First-principles data

PBE gives MnCo7 [Cmm2, orthorhombic] (+1% axial strain in the [100] direction) a density of electronic states g(E) within roughly 0.2 eV on either side of the Fermi level of 1.184 states/eV per atom, a spin polarization near the Fermi level of -30.29 %, a maximum local spin moment of 2.702 μ_B, an elastic strain energy of 0.773 meV atom⁻¹ and a uniaxial tensile stress (negative in compression) of 2.050 GPa.

PBEsol gives In2GaPAs2 [P3m1, trigonal] a mean atomic volume of 25.4 A^3/atom.

PET-MAD-S 1.6+D3(BJ) (machine-learned potential) gives ZnTlGaO4 [R3m] (+2.25% biaxial strain in the (10-10) plane) an elastic strain energy of 7.931 meV atom⁻¹ and a mean in-plane normal stress in the tension-positive convention of 4.606 GPa.

revTPSS gives ScPb2TaO6 [Pmm2, orthorhombic] a calculated smallest direct gap of 2.735 eV.

LDA predicts that a free-standing 2D crystal of GeSb2Te4 (+2% uniaxial strain along the shortest lattice vector) (remark: doubtful) has an ionisation energy of 4.84 eV.

PBE+D3(BJ) predicts that ordered Sn0.5Ge0.5F4 [C2/m, monoclinic] (remark: doubtful) has a lattice constant a of 9.091 Å.

HSE06 gives Cu2FeTiSe4 [I-42m, tetragonal] a maximum local spin moment of 3.511 μ_B.

PBE predicts that 1T-PtSe2 [P-3m1] (+1.5% biaxial strain in the (0001) plane) has a density of electronic states g(E) within roughly 0.2 eV on either side of the Fermi level of 0.252 states/eV per atom.

PBEsol gives FeNiHf2O6 [R3, rhombohedral] a maximum local spin moment of 3.657 μ_B.

PBE predicts that HfO2 [P42/nmc] (remark: without LO-TO splitting) has a highest-frequency Γ mode without LO–TO splitting of 660 cm^-1. In the lab, HfO2 (P21/c) shows a highest zone-centre phonon of 773 cm⁻¹ (Raman scattering).

HSE06@PBE gives Sr2ZrSnO6 [P4/mbm, tetragonal] a calculated band-gap energy of 4.63 eV.

PBE+U gives Gd3Si2S8Br [C2/c] an enthalpy of formation of -1.76 eV atom⁻¹.

MACE-MPA-0 (machine-learned potential) predicts that CsSnClI2 [P4/mmm, tetragonal] has a shear modulus (VRH average) of 8.66 GPa, an E_Hill of 22.40 GPa, an elastic stiffness c11 of 39.20 GPa, an elastic stiffness c12 of 5.71 GPa, an elastic stiffness c13 of 7.99 GPa and an elastic stiffness c33 of 40.82 GPa.

HSE06@PBE gives ordered Ga0.5Al0.5As0.875Sb0.125 [Pm, monoclinic] (-3% axial strain in the [001] direction) a calculated smallest direct gap of 1.228 eV.

PBEsol gives ordered GaSb0.75P0.25 [P-43m, cubic] (fixed In4Sb3P cell) (remark: without LO-TO splitting) a highest-frequency Γ mode without LO–TO splitting of 219 cm^-1.

PBEsol gives MgCd2ZnO4 [Pm] a mean atomic volume of 13.7 A^3/atom.